In experiments on Nd(OH)3 (P63/m), the formation enthalpy is -1403.6 kJ/mol. DFT-r2SCAN predicts that hexagonal neodymium hydroxide has a formation energy of -2.08 eV/atom. DFT-HSE06 predicts that MgAs2O6 (C2/c) has a theoretical Eg^dir of 5.14 eV, a theoretical band gap in the presence of spin-orbit coupling of 5.09 eV, a crystallographic density Dx of 3.71 g/cm³ and an energy relative to competing phases of 38 meV/atom. DFT-r2SCAN gives Zr7RhInAl (P4/mmm, no. 123) an average volume per atom of 21.1 Å3/atom. a hybrid's calculation of manganese's light (HSE06 ΔSCF on r²SCAN+U's structure, scaled to measurement) predicts that SrCa2F6 (P-3m1, no. 164) has an Eem(Mn²⁺) of 2.43 eV. DFT-r2SCAN gives ScHf2TaC4 (R-3m, no. 166) a formation energy of -0.90 eV/atom. DFT-r2SCAN gives the RuIr (10-10) surface (P-6m2, no. 187) a surface energy per unit area of 3.02 J/m^2. DFT-r2SCAN gives the Mo3GaSi5 (0 0 1) surface (Pnma, no. 62) a surface energy per unit area of 2.08 J/m^2. r²SCAN+U predicts that V_{O}[0] in clinopyroxene CaCoSi2O6 (oxygen-rich environment) has a defect formation energy of 5.90 eV.